Calculated properties

tetragonal MnPrB₄ (space group I4/mmm, No. 139)
functional: r²SCAN
rigidity modulus: 147 GPa
modulus of elasticity in tension: 340 GPa

orthorhombic Sn₂GeO₆ (space group Pnnm, No. 58)
functional: r²SCAN
magnetic moment per atom: 0.0 μB per atom

trigonal Au₈Co₇AgO₁₆ (space group P3̄m1, No. 164)
functional: r²SCAN+U
magnetic moment per atom: 0.0 μB per atom

tetragonal Mn₁₀Si₉BN₂₀ (space group I4̄, No. 82)
functional: r²SCAN
largest atom-resolved magnetic moment: 3.73 μB
μ0M: 0.00 T
magnitude of the spin polarisation of the Fermi-level density of states: 3 %
magnetic energy difference ΔE = E_other − EFM (lowest-energy other order): -349 meV per magnetic atom

monoclinic Ga₂ZnBa₂N₄ (space group P2₁/c, No. 14)
functional: r²SCAN
mass per unit volume: 6.07 g/cm3
energy above the convex hull of competing phases: 111 meV atom⁻¹
atomization energy per atom: 3.90 eV atom⁻¹

stannite ZnAg₂SiS₄
functional: r²SCAN+rVV10
atomic volume: 20 Å^3/atom

hexagonal As₂S₃ (arsenic trisulfide) (space group P6₃cm, No. 185)
functional: r²SCAN+rVV10
magnetic moment per atom: 0.0 μB per atom

orthorhombic GaY₅S₄ (space group Cmcm, No. 63)
functional: GGA-PBEsol
surface energy for the energetically favored orientation and termination: 0.67 J/m^2
work function of the most stable termination of the lowest-energy surface: 2.48 eV

monoclinic Pt₂K₅H₂S₄O₁₂ICl₄ (space group Cm, No. 8)
functional: r²SCAN
atomic volume: 20 Å^3/atom

Bi2S3 (space group R-3m)
functional: vdW-DF-cx
magnetic moment per atom: 0.0 μB per atom

tetragonal W₇LaCa₇SbO₃₂ (space group P4̄, No. 81)
functional: HSE
calculated band gap with SOC: 5.22 eV

trigonal TaSc₂C₂N (space group P3̄m1, No. 164)
functional: r²SCAN
bulk modulus K: 233 GPa

(0001) trigonal V₂Ga₂In₂O₁₁ surface (space group P321, No. 150)
functional: r²SCAN+rVV10
depth of the valence band maximum below the vacuum level in semilocal DFT: 9.23 eV
semilocal EA: 5.98 eV

CaSiTe3 (space group R-3), (0001) surface
functional: r²SCAN+rVV10
surface energy per unit area: 0.2 J/m^2

Gd8IrTa7O32 (space group C2)
functional: HSE
calculated E_gap: 1.9 eV

rhombohedral lanthanum aluminate
functional: GGA-PBEsol
atomic volume: 11 Å^3/atom
expt.: volume = 10.85 Å³/atom (diffraction)

orthorhombic Ta₂Hf₂O₉ (space group Ima2, No. 46)
functional: r²SCAN
high-frequency dielectric constant ε∞ (r2SCAN): 5.39

WFeAs4 (space group P21/c)
functional: LDA
magnetic moment per atom: 0.0 μB per atom

monoclinic Mo₂Zr₂C₃ (space group C2/m, No. 12)
functional: r²SCAN
rigidity modulus: 116 GPa
modulus of elasticity in tension: 295 GPa

(421̄) monoclinic Ag₂Y₇CaGeSi₆As₃ surface (space group Cm, No. 8)
functional: r²SCAN
surface energy per unit area: 0.9 J/m^2

cubic Al₂Ga₃La₃O₁₂ (space group Ia3̄d, No. 230)
functional: r²SCAN
enthalpy of formation: -3.0 eV atom⁻¹

monoclinic Mo₁₆Mg₈O₃₁F (space group Cm, No. 8)
functional: r²SCAN+U
bulk modulus K: 155 GPa

rhombohedral Zn₂SiO₄ (zinc silicate) (space group R3̄, No. 148), (213̄1) surface plane
functional: r²SCAN
ionization potential (IP): 6.7 eV

(001) monoclinic Nb₆ScMgLiO₁₁ surface (space group P2₁/m, No. 11)
functional: r²SCAN
surface energy per unit area: 1.6 J/m^2